DFT results

With DFT-PBE, we obtain for trigonal InGaAlN3 in P3m1, No. 156 ((0001) in-plane biaxial strain of -1.5%) an energy relative to the unstrained cell of 6.416 meV/atom and a mean in-plane stress, positive in tension of -5.349 GPa.

When SiC (cubic, F-43m) is measured, the smallest direct gap is 6.0 eV (300 K). With DFT (r2SCAN), we obtain for 2H-SiC in P63mc, No. 186 (initialized in the wurtzite phase) a theoretical smallest direct gap of 4.431 eV.

With PBE+D3(BJ), we obtain for Sb4SeTe5 in Cm (at 4 GPa) a theoretical band gap of 0.00 eV.

Calculations on monoclinic Nb4AlN5 in C2/m, No. 12 with LAK yield a density of states within about 0.2 eV of the Fermi level of 0.295 states/eV per atom.

Experiment gives K2AgTaS4 (Fddd) a volume of 27.69 Å³/atom (diffraction). Calculations on orthorhombic K2AgTaS4 in Fddd, No. 70 with revPBE yield a volume of 31.2 Å³/atom.

Calculations on tetragonal Mn2Rh3Ni3 in P-4m2, No. 115 with MACE-MPA-0 (machine-learned potential) (remark: without LO-TO splitting) yield a top optical phonon of 232 cm-1.

With PBE+U, we obtain for monoclinic CaNdCrO4 in C2/m, No. 12 a volume of 13.0 Å³/atom.

With r2SCAN+D3(BJ), we obtain for monoclinic H2CuSiO4 in Pm, No. 6 a largest spin moment on one atom of 0.650 μB.

Calculations on rhombohedral TaWC2 in R-3m, No. 166 (+1.6% uniaxial deformation along [1-100]) with DFT (LDA) yield a theoretical band gap of 0.00 eV.

Calculations on Co2Cu3Al3 in P-6m2 (on the lattice of Rh2Cu3Al3) with DFT-PBE yield a net moment of 0.07 μB/atom.

With DFT-PBE, we obtain for monoclinic NbAs2 in C2/m, No. 12 (initial structure: C2/m) a shortest distance from Nb to another atom of 2.679 Å.

Calculations on tetragonal BaPbSn2O6 in P4/mmm, No. 123 ((001) in-plane biaxial strain of -1.6%) with DFT-PBE yield a strain normal to the (001) plane of 1.089 %.

When KNi2In9 (P6/mmm) is measured, the volume is 23.64 Å³/atom (293 K, diffraction). With DFT-PBEsol, we obtain for hexagonal KNi2In9 in P6/mmm, No. 191 a volume of 23.5 Å³/atom.

Calculations on rhombohedral YAgOSe in R3m, No. 160 (P = 4 GPa) with DFT-PBEsol yield a change in volume of -4.857 %.

With DFT-PBE, we obtain for monoclinic Na6LiAgS4 in C2/m, No. 12 ((010) in-plane biaxial strain of -1%) a theoretical smallest direct gap of 2.781 eV.

Calculations on tetragonal Co4Fe2AlGe in P4/nmm, No. 129 with PET-OMat-S (machine-learned potential) yield a bulk modulus of 188 GPa.